Simulation summary

## NbPtAl2 (P4/mmm)
DFT (PBEsol) results
compression modulus: 176 GPa

## Zr$_3$SSe$_5$ (P3m1), under 4 GPa pressure
TASK results
calculated E$_g$: 0.62 eV

## elemental silicon-III, uniaxial strain ∥ [001]: +1.5%
r2SCANh results
energy relative to the unstrained structure: 2.259 meV/atom
applied uniaxial stress (σ > 0 for tension): 2.795 GPa

## TaPt$_2$ (Immm), under 12 GPa pressure
HSEsol results
calculated E$_g$: 0.00 eV

## ScAs3Te6 (R3m)
HSE06+D3(BJ) results
remark: without LO-TO splitting
highest Γ-point phonon frequency: 276 cm^-1

## B19 VPt, uniaxial strain ∥ [001]: +3%
v2-sregTM results
density of states within about 0.2 eV of the Fermi energy: 1.056 states/eV per atom
average band velocity magnitude at E$_F$: 3.073 10⁵ m/s

## Au$_3$In (P6$_3$/mmc)
r2SCAN+rVV10 results
volume per atom: 18.0 Å^3/atom
experiment: Au3In (Pmmn): volume = 17.98 Å³/atom (diffraction)

## InAl$_2$N$_3$ (I$\bar{4}$m2), biaxially strained by +1% in the (001) plane, cell otherwise fixed
DFT (PBEsol) results
total (electronic + ionic) dielectric constant: 10.4

## WH (P63/mmc), -4.5% biaxial strain in the (0001) plane
r2SCAN meta-GGA results
lowest ω$_{opt}$(Γ) (< 0 if imaginary): 149.9 cm^-1

## Cu2HgSiSe4 (I-42m), -4.5% biaxial strain in the (001) plane, other dimensions held
PET-OMAD-S (machine-learned potential) results
lowest ω$_{opt}$(Γ) (< 0 if imaginary): 11.79 cm^-1

## Y$_2$Ir$_2$Cu (Immm), uniaxial strain ∥ [010]: -1.5%
MACE-MPA-0 (machine-learned potential) results
energy relative to the unstrained structure: 1.200 meV/atom
applied uniaxial stress (σ > 0 for tension): -1.303 GPa

## LaSc$_3$S$_4$ (Pm$\bar{3}$m)
DFT (PBEsol) results
remark: without LO-TO splitting
highest Γ-point phonon frequency: 386 cm^-1

## LiZrRuAs (F$\bar{4}$3m)
PET-OMAD-S (machine-learned potential) results
lowest ω$_{opt}$(Γ) (< 0 if imaginary): 160.2 cm^-1
direction-averaged lattice contribution to the thermal conductivity at 300 K: 7.520 W m-1 K-1
Tr(κ$_L$)/3 at 300 K with zero isotopic mass variance: 7.751 W m-1 K-1

## ZrTiAs (I4/mmm)
AM05 results
volume per atom: 17.2 Å^3/atom

## vacancy-ordered double perovskite Cs2HfBr6 (Fm-3m), started as I4/m
PET-OMAD-S (machine-learned potential) results
volume per atom: 34.8 Å^3/atom

## SrNiSiN (P4/nmm), using the SrNiGeN cell parameters
OFR2 results
remark: doubtful
density of states within about 0.2 eV of the Fermi energy: 0.318 states/eV per atom

## CIN (R3m), under 1 GPa pressure
vdW-DF2 results
lowest ω$_{opt}$(Γ) (< 0 if imaginary): 143.2 cm^-1

## Lu2ScInGaN5 (Imm2)
SevenNet-0+D3(BJ) (machine-learned potential) results
remark: doubtful: the cell and its end members may not have kept one structure
mixing energy relative to Sc$_3$InGaN$_5$ and Lu$_3$InGaN$_5$ in the Imm2 structure: 4.737 meV/atom

## Y$_2$AlGaO$_4$S$_2$ (I4mm)
BEEF-vdW results
remark: doubtful
hole eff. mass (directional harmonic avg.): 0.826 mₑ

## zinc-blende aluminium arsenide, uniaxial strain ∥ [110]: -3%
HSE06 hybrid DFT results
calculated direct gap E$_g$,dir: 2.775 eV
experiment: unstrained AlAs (zinc blende, F-43m): smallest direct gap = 3.03 eV (300 K)

## CoTe$_5$ (P2/m)
PBEsol+SOC results
density of states within about 0.4 eV of the Fermi energy: 0.639 states/eV per atom

## ZrSn$_3$S$_6$Se$_2$ (C2/m)
DFT (PBEsol) results
G$_{Hill}$: 22.93 GPa
polycrystalline Young's modulus (Hill): 57.15 GPa
ν$_{VRH}$: 0.246
aggregate compressional wave velocity V$_P$: 3.839 km/s
aggregate shear-wave velocity V$_S$: 2.228 km/s

## CaInSnH (P3m1)
DFT (PBEsol) results
remark: without LO-TO splitting
highest Γ-point phonon frequency: 1163 cm^-1

## TiTaNb2 (Pmmm)
SevenNet-l3i5 (machine-learned potential) results
remark: without LO-TO splitting
highest Γ-point phonon frequency: 201 cm^-1